Calculated properties

Y6MoO12 [R-3, rhombohedral] | r²SCAN | isotropic average of the static dielectric tensor: 26.7 | mean polar optical phonon energy: 69 meV | mean phonon frequency: 42 meV
Ca2TiO4 [Pnma, orthorhombic] | r²SCAN | isotropic average of the static dielectric tensor: 8.3 | mean polar optical phonon energy: 69 meV | mean phonon frequency: 44 meV
tricalcium borate (Ca3(BO3)2) [R-3c, rhombohedral] | r²SCAN | isotropic average of the static dielectric tensor: 10.2 | mean polar optical phonon energy: 62 meV | mean phonon frequency: 59 meV
wollastonite-type calcium metagermanate | r²SCAN | isotropic average of the static dielectric tensor: 7.6 | mean polar optical phonon energy: 63 meV | mean phonon frequency: 46 meV; vs lab value: CaGeO3 (phase not stated): static permittivity 8.9 (ceramic, at 10 GHz)
Ga4AsP3 [P-43m, cubic] | r²SCAN | isotropic average of the static dielectric tensor: 11.8 | mean polar optical phonon energy: 46 meV | mean phonon frequency: 29 meV
Ruddlesden-Popper distrontium titanate [I4/mmm, tetragonal] | r²SCAN | isotropic average of the static dielectric tensor: 49.1 | mean polar optical phonon energy: 76 meV | mean phonon frequency: 37 meV; vs lab value: static permittivity 37.4 (Ruddlesden-Popper n=1, ceramic, 300 K, dielectric measurement)
CuInTeS [Cc, monoclinic] | r²SCAN | isotropic average of the static dielectric tensor: 13.5 | mean polar optical phonon energy: 27 meV | mean phonon frequency: 19 meV
NaHg2O2I [P6222, hexagonal] | r²SCAN | isotropic average of the static dielectric tensor: 9.5 | mean polar optical phonon energy: 21 meV | mean phonon frequency: 25 meV